{"compound": "tungsten(IV) selenide (WSe2)", "space_group": "P-3m1, #164", "system": "at 8 GPa", "method": "LDA", "V/N [Å^3/atom]": 17.5, "lab value": "WSe2 (P63/mmc) at ambient pressure: volume = 20.15 Å³/atom (diffraction)"}
{"compound": "Cr3Co", "space_group": "Pm-3n", "system": "+1.6% uniaxial strain along [001]", "method": "r2SCAN", "remark": "doubtful", "V/N [Å^3/atom]": 11.3}
{"compound": "Cd2Hg2SSe3", "space_group": "P3m1", "method": "PBEsol", "V/N [Å^3/atom]": 27.8}
{"compound": "Cr6FeCo5", "space_group": "Immm, #71", "method": "PBEsol", "V/N [Å^3/atom]": 11.0}
{"compound": "Mg2Zn3S4Te", "space_group": "R3m, #160", "method": "PBEsol", "V/N [Å^3/atom]": 22.2}
{"compound": "carbon monoxide (CO)", "space_group": "Fm-3m, #225", "method": "r2SCAN+rVV10", "V/N [Å^3/atom]": 7.7}
{"compound": "RbPrTe2", "space_group": "R-3m, #166", "method": "PBEsol", "V/N [Å^3/atom]": 38.1}
{"compound": "Nb3Al2Mo4", "space_group": "P-3m1, #164", "method": "r2SCAN", "V/N [Å^3/atom]": 16.4}
{"compound": "Ir2AgRu4", "space_group": "Imm2, #44", "system": "at 4 GPa", "method": "PBEsol", "V/N [Å^3/atom]": 13.8}
{"compound": "Cu3ZnAl2", "space_group": "Imma, #74", "method": "PBEsol", "V/N [Å^3/atom]": 12.7}
{"compound": "WVS2Te2", "space_group": "P-6m2, #187", "system": "spins ferromagnetic", "method": "rev-vdW-DF2", "V/N [Å^3/atom]": 20.7}
{"compound": "CuSiP2", "space_group": "I-42d, #122", "method": "r2SCAN", "V/N [Å^3/atom]": 17.7}
{"compound": "Hg3Zn3Se4Te2", "space_group": "Cm, #8", "method": "PET-MAD-S 1.6+D3(BJ) (machine-learned potential)", "V/N [Å^3/atom]": 27.5}
{"compound": "ordered InAs0.875Sb0.125", "space_group": "R3, #146", "method": "PBEsol", "V/N [Å^3/atom]": 26.3}
{"compound": "MgAl2SnO6", "space_group": "P-3m1", "method": "SCAN+rVV10", "V/N [Å^3/atom]": 10.9}
{"compound": "CoNiAgAl3", "space_group": "P4mm, #99", "method": "r2SCAN", "V/N [Å^3/atom]": 13.1}
{"compound": "Bi4SSeTe4", "space_group": "R3m", "system": "-1% uniaxial strain along [11-20]", "method": "rev-vdW-DF2", "V/N [Å^3/atom]": 32.0}
{"compound": "C24F16N2", "space_group": "P21/c, #14", "method": "r2SCAN+rVV10", "V/N [Å^3/atom]": 11.4}
{"compound": "CoNi", "space_group": "R-3m, #166", "method": "PBEsol", "V/N [Å^3/atom]": 10.4}
{"compound": "Ge2Sb2Se5", "space_group": "P3m1, #156", "method": "rev-vdW-DF2", "V/N [Å^3/atom]": 24.9}
{"compound": "Ba2ZrGeO6", "space_group": "P4/mmm, #123", "method": "rigid-ion Morse (force field)", "V/N [Å^3/atom]": 13.3}
{"compound": "fluorite TiO2", "space_group": "Fm-3m", "method": "vdW-DF-C09", "V/N [Å^3/atom]": 9.2, "lab value": "TiO2 (P42/mnm): volume = 10.41 Å³/atom (diffraction)"}
{"compound": "In2Sb2B3N7", "space_group": "Imm2, #44", "method": "PET-OMat-S (machine-learned potential)", "V/N [Å^3/atom]": 11.6}
{"compound": "ZnHgSSe", "space_group": "P3m1", "method": "PBEsol", "V/N [Å^3/atom]": 23.9}
{"compound": "chalcopyrite BeCN2", "space_group": "I-42d, #122", "method": "MACE-MPA-0 (machine-learned potential)", "V/N [Å^3/atom]": 6.1}
{"compound": "OsRhPtNi", "space_group": "Pmmm, #47", "method": "r2SCAN", "V/N [Å^3/atom]": 13.5}
{"compound": "V4ZnC2As", "space_group": "P-6m2, #187", "system": "-1.5% uniaxial strain along [11-20]", "method": "HSE06", "V/N [Å^3/atom]": 11.6}
{"compound": "C6H7N3OS", "space_group": "P21/c, #14", "system": "at 1 GPa", "method": "r2SCAN+D3(BJ)-ATM", "V/N [Å^3/atom]": 9.7, "lab value": "C6H7N3OS (P21/c) at ambient pressure: volume = 10.95 Å³/atom (293 K, diffraction)"}
{"compound": "niobium(IV) selenide (NbSe2)", "space_group": "P63/mmc, #194", "system": "+3% uniaxial strain along [1-100]", "method": "GFN1-xTB (tight binding)", "V/N [Å^3/atom]": 17.6, "lab value": "unstrained NbSe2 (P-6m2): volume = 21.56 Å³/atom (diffraction)"}
{"compound": "Ru4IrNiAl6", "space_group": "P4mm, #99", "method": "r2SCAN+rVV10", "V/N [Å^3/atom]": 13.0}
{"compound": "Au6Sn5", "space_group": "C2/c", "system": "+1.5% biaxial strain in the (001) plane", "method": "PBEsol", "V/N [Å^3/atom]": 22.2}
{"compound": "SrZn2PbTe4", "space_group": "P2/m", "method": "WC", "V/N [Å^3/atom]": 28.3}